Formula; Space group; System; lab value; Theory; Result
hexagonal close-packed lutetium; -; -; -; r2SCAN+rVV10; "density of states within about 0.2 eV of the Fermi energy 1.639 states/eV per atom; average band velocity magnitude at EF 3.071 10⁵ m/s"
C₃TaZr₂; I4/mmm, tetragonal; -; -; r²SCAN; density of states within about 0.2 eV of the Fermi energy 0.211 states/eV per atom
BV₂; P3̄m1, trigonal; cell parameters taken from CV₂; -; LDA; "density of states within about 0.2 eV of the Fermi energy 0.657 states/eV per atom; average band velocity magnitude at EF 3.477 10⁵ m/s"
NRuW; P4/nmm, tetragonal; -; -; r²SCAN; "density of states within about 0.2 eV of the Fermi energy 0.672 states/eV per atom; ħω_p (directional average) 5.912 eV; Drude ħω_p (ab-plane component) 6.791 eV; free-carrier plasma energy in the c direction 3.555 eV; direction-averaged ρλ 7.470 10⁻¹⁶ Ω m²; product of resistivity and electron mean free path in the ab plane 5.795 10⁻¹⁶ Ω m²"
A15 trimolybdenum silicide; -; cell parameters taken from Mo₃Ge; -; r²SCAN; density of states within about 0.2 eV of the Fermi energy 0.485 states/eV per atom
L21 AlHfNi₂; -; -; -; r²SCAN; "density of states within about 0.2 eV of the Fermi energy 0.674 states/eV per atom; average band velocity magnitude at EF 3.966 10⁵ m/s"
CdNi₃P; Pm3̄m, cubic; -; -; GGA-PBE; density of states within about 0.2 eV of the Fermi energy 0.444 states/eV per atom
fcc calcium; Fm3̄m, cubic; +2% (111) biaxial strain; -; AM05; "density of states within about 0.2 eV of the Fermi energy 1.294 states/eV per atom; average band velocity magnitude at EF 3.809 10⁵ m/s; free-carrier plasma energy in the c direction 3.724 eV; direction-averaged ρλ 13.79 10⁻¹⁶ Ω m²; product of resistivity and electron mean free path in the ab plane 13.31 10⁻¹⁶ Ω m²; ρ0λ along c 14.86 10⁻¹⁶ Ω m²"
CaP₂Ru₂; I4/mmm, tetragonal; -; -; GGA-PBEsol; "density of states within about 0.2 eV of the Fermi energy 0.280 states/eV per atom; polycrystalline shear modulus in the Voigt-Reuss-Hill approximation 91.16 GPa; Hill Young's modulus EH 220.2 GPa; elastic stiffness coefficient c11 312.5 GPa; elastic stiffness coefficient c12 116.2 GPa; elastic stiffness coefficient c13 58.70 GPa"
AlCTi₃; Pm3̄m, cubic; -; -; r²SCAN; "density of states within about 0.2 eV of the Fermi energy 0.565 states/eV per atom; ħω_p (directional average) 3.160 eV; direction-averaged ρλ 16.29 10⁻¹⁶ Ω m²"
molybdenum; -; pressurized to 2.5 GPa; "Mo (Im-3m) at ambient pressure: shear modulus = 125 GPa (polycrystal, 293 K), Young's modulus = 331 GPa (298 K); Mo (bcc, Im-3m) at ambient pressure: C11 = 460 GPa, C12 = 172.4 GPa (single crystal, 298 K)"; GGA-PBEsol; "density of states within about 0.2 eV of the Fermi energy 0.617 states/eV per atom; average band velocity magnitude at EF 8.066 10⁵ m/s; polycrystalline shear modulus in the Voigt-Reuss-Hill approximation 128.6 GPa; Hill Young's modulus EH 336.4 GPa; elastic stiffness coefficient c11 510.8 GPa; elastic stiffness coefficient c12 182.9 GPa"
Al2AsP; R-3m; -; -; LDA; "density of states within about 0.2 eV of the Fermi energy 0.325 states/eV per atom; average band velocity magnitude at EF 7.147 10⁵ m/s"
nickel disilicide; Fm3̄m, cubic; pressurized to 10 GPa; NiSi2 (Fm-3m) at ambient pressure: plasma energy = 4.6 eV; GGA-PBEsol; "density of states within about 0.2 eV of the Fermi energy 0.289 states/eV per atom; average band velocity magnitude at EF 6.215 10⁵ m/s; ħω_p (directional average) 5.370 eV; direction-averaged ρλ 13.20 10⁻¹⁶ Ω m²"
TlSe-type thallium indium ditelluride; -; cell parameters taken from TlInSe₂; -; WC; density of states within about 0.2 eV of the Fermi energy 0.029 states/eV per atom
CSiTa₂; Pmm2, orthorhombic; -; -; GGA-PBEsol; "density of states within about 0.2 eV of the Fermi energy 0.554 states/eV per atom; average band velocity magnitude at EF 3.291 10⁵ m/s; polycrystalline shear modulus in the Voigt-Reuss-Hill approximation 88.99 GPa; Hill Young's modulus EH 233.9 GPa; ħω_p (directional average) 3.928 eV; direction-averaged ρλ 13.41 10⁻¹⁶ Ω m²"
TiMoC; R3m; -; -; GGA-PBEsol; "density of states within about 0.2 eV of the Fermi energy 0.748 states/eV per atom; average band velocity magnitude at EF 2.607 10⁵ m/s"
AlMoN₂; P3m1, trigonal; -; -; r²SCAN; "density of states within about 0.2 eV of the Fermi energy 0.736 states/eV per atom; average band velocity magnitude at EF 2.351 10⁵ m/s; ħω_p (directional average) 3.582 eV; Drude ħω_p (ab-plane component) 3.570 eV; free-carrier plasma energy in the c direction 3.607 eV; direction-averaged ρλ 10.81 10⁻¹⁶ Ω m²"
Al; I41/amd; -; Al (Fm-3m): plasma energy = 14.8 eV, plasma energy = 15.2 eV (from fit of measured dielectric function to free-electron model, optical), plasma energy = 12.5 eV (298 K, intraband Drude strength, optical), product of resistivity and mean free path = 7.6 10⁻¹⁶ Ω m² (single crystal, by Fuchs' model, residual resistivity against thickness); GGA-PBEsol; "density of states within about 0.2 eV of the Fermi energy 0.494 states/eV per atom; average band velocity magnitude at EF 13.80 10⁵ m/s; ħω_p (directional average) 12.51 eV; Drude ħω_p (ab-plane component) 12.13 eV; free-carrier plasma energy in the c direction 13.23 eV; direction-averaged ρλ 4.789 10⁻¹⁶ Ω m²"
HfZr2NbN4; P-6m2; -; -; vdW-DF-cx; density of states within about 0.2 eV of the Fermi energy 0.361 states/eV per atom
Al₂Ge₂La; P3̄m1, trigonal; -; -; r²SCAN; "density of states within about 0.2 eV of the Fermi energy 0.349 states/eV per atom; ħω_p (directional average) 4.365 eV; Drude ħω_p (ab-plane component) 5.183 eV; direction-averaged ρλ 18.59 10⁻¹⁶ Ω m²; product of resistivity and electron mean free path in the ab plane 13.52 10⁻¹⁶ Ω m²"
AlWCAs; P3m1; -; -; r²SCAN; "density of states within about 0.2 eV of the Fermi energy 0.534 states/eV per atom; average band velocity magnitude at EF 6.375 10⁵ m/s; ħω_p (directional average) 6.340 eV; Drude ħω_p (ab-plane component) 4.722 eV; free-carrier plasma energy in the c direction 8.717 eV; direction-averaged ρλ 8.473 10⁻¹⁶ Ω m²"
AlTa; Pm3̄m, cubic; -; -; r2SCAN+rVV10; density of states within about 0.2 eV of the Fermi energy 0.870 states/eV per atom
AgY; Pm3̄m, cubic; -; C11 = 102.4 GPa (300 K, experiment quoted from Morris et al. 2004), C12 = 54 GPa (300 K, experiment quoted from Morris et al. 2004); GGA-PBEsol; "density of states within about 0.2 eV of the Fermi energy 0.650 states/eV per atom; average band velocity magnitude at EF 5.443 10⁵ m/s; polycrystalline shear modulus in the Voigt-Reuss-Hill approximation 32.57 GPa; Hill Young's modulus EH 85.35 GPa; elastic stiffness coefficient c11 108.9 GPa; elastic stiffness coefficient c12 58.08 GPa"
B2 rhodium aluminide; Pm3̄m, cubic; -; -; r²SCAN; "density of states within about 0.2 eV of the Fermi energy 0.237 states/eV per atom; average band velocity magnitude at EF 5.634 10⁵ m/s; ħω_p (directional average) 4.960 eV; direction-averaged ρλ 17.46 10⁻¹⁶ Ω m²"
hcp magnesium; -; -; shear modulus = 17 GPa (hcp), Young's modulus = 45 GPa (hcp, 298 K), C11 = 59.3 GPa (single crystal), C12 = 26 GPa (hexagonal, single crystal); GGA-PBEsol; "density of states within about 0.2 eV of the Fermi energy 0.375 states/eV per atom; average band velocity magnitude at EF 10.37 10⁵ m/s; polycrystalline shear modulus in the Voigt-Reuss-Hill approximation 20.22 GPa; Hill Young's modulus EH 51.54 GPa; elastic stiffness coefficient c11 67.14 GPa; elastic stiffness coefficient c12 27.99 GPa"
antifluorite Mg2Sn; Fm-3m; +1.5% biaxial strain in the (001) plane; -; r²SCAN; "density of states within about 0.2 eV of the Fermi energy 0.030 states/eV per atom; strain energy per atom 3.445 meV per atom; mean in-plane normal stress in the tension-positive convention 1.372 GPa"
Mo₂PtW; P4/mmm, tetragonal; -; -; GGA-PBEsol; "density of states within about 0.2 eV of the Fermi energy 0.802 states/eV per atom; average band velocity magnitude at EF 6.057 10⁵ m/s; polycrystalline shear modulus in the Voigt-Reuss-Hill approximation 130.6 GPa; Hill Young's modulus EH 342.0 GPa; elastic stiffness coefficient c11 403.0 GPa; elastic stiffness coefficient c12 248.8 GPa"
Cu₂Ru; I4/mmm, tetragonal; -; -; GGA-PBEsol; "density of states within about 0.2 eV of the Fermi energy 0.800 states/eV per atom; average band velocity magnitude at EF 4.225 10⁵ m/s; ħω_p (directional average) 6.535 eV; Drude ħω_p (ab-plane component) 7.506 eV; free-carrier plasma energy in the c direction 3.932 eV; direction-averaged ρλ 6.286 10⁻¹⁶ Ω m²"
hcp zinc; -; -; -; WC; "density of states within about 0.2 eV of the Fermi energy 0.199 states/eV per atom; average band velocity magnitude at EF 13.42 10⁵ m/s"
MoAg; Pmma; on the lattice of MoIr; -; vdW-DF; "density of states within about 0.2 eV of the Fermi energy 0.725 states/eV per atom; average band velocity magnitude at EF 4.478 10⁵ m/s"
B2 AuZn; -; uniaxial ε_[111] = +1%, ε⊥ = 0; -; GGA-PBEsol; "density of states within about 0.2 eV of the Fermi energy 0.235 states/eV per atom; average band velocity magnitude at EF 15.15 10⁵ m/s; ħω_p (directional average) 9.468 eV; Drude ħω_p (ab-plane component) 9.458 eV; free-carrier plasma energy in the c direction 9.490 eV; direction-averaged ρλ 8.146 10⁻¹⁶ Ω m²"
Al₂Ta; Fmmm, orthorhombic; cell parameters taken from TaW₂; -; rev-vdW-DF2; "density of states within about 0.2 eV of the Fermi energy 0.514 states/eV per atom; average band velocity magnitude at EF 6.643 10⁵ m/s"